Calculated properties

Task: estimate the r2SCAN+rVV10 result for RbSc13Ti6S32 (P2/m).
Answer: modulus of rigidity (G) 16 GPa and Young's modulus (Y) 40 GPa

Task: estimate the r²SCAN result for a neutral Pt vacancy in CePt8 (I4/mmm).
Answer: change in net spin moment caused by a single vacancy 0.00 μ_B

Task: estimate the r²SCAN result for Hf3Ti3C5O (Cm).
Answer: total magnetic moment per atom 0.0 μB per atom

Q: What does r²SCAN give for LaLuSb (I4/mmm)?
A: The V/N is 30 Å^3/atom.

Q: What does r²SCAN give for La2Pd3Ge5 (Ibam)?
A: The V/N is 20 Å^3/atom.

Task: estimate the HSE result for S12CO2 (R-3m, #166).
Answer: computed minimum direct band gap 3.50 eV

Q: What does r²SCAN give for ThCaN2 (I4_1/amd, #141)?
A: The modulus of rigidity (G) is 72 GPa and the Young's modulus (Y) is 182 GPa.

Q: What does r²SCAN give for Ag2WS4 (I-42m)?
A: The modulus of rigidity (G) is 11 GPa and the Young's modulus (Y) is 28 GPa.

Q: What does r²SCAN give for Mg3K2Cs2F10 (I4/mmm, #139)?
A: The V/N is 15 Å^3/atom.

Task: estimate the r2SCAN+rVV10 result for Zn3RaO4 (P2/c, #13).
Answer: modulus of rigidity (G) 25 GPa and Young's modulus (Y) 68 GPa

Q: What does GGA-PBEsol give for M′-TaNdO4?
A: The V/N is 13 Å^3/atom.
When TaNdO4 (C2/c) is measured, the volume is 13.12 Å³/atom (diffraction).

Task: estimate the the study of adsorption in HSE06+D4 (starting from r2SCAN's structures) result for a Ti2BO(010) slab (Cmcm, #63).
Answer: energy of adsorption of hydrogen from D4-corrected HSE06 -0.01 eV

Q: What does r²SCAN give for scheelite NbLaO4?
A: The density ρ is 5.79 g/cm³, the E_hull (compound itself excluded from the hull) is -82 meV per atom and the cohesion energy is 7.03 eV atom⁻¹.
In experiments on NbLaO4 (monoclinic, C2/c), the density is 5.906 g/cm³ (powder, X-ray density, XRD unit cell).

Q: What does r2SCAN+rVV10 give for the (10-17) surface of NaBiTeSe (R3m)?
A: The surface formation energy is 0.5 J m⁻².

Q: What does r²SCAN give for Bi3GeVMoO12 (P2_1/m, #11)?
A: The E_f is -1.8 eV atom⁻¹.

Task: estimate the r²SCAN result for post-perovskite IrNaO3.
Answer: modulus of rigidity (G) 57 GPa and Young's modulus (Y) 146 GPa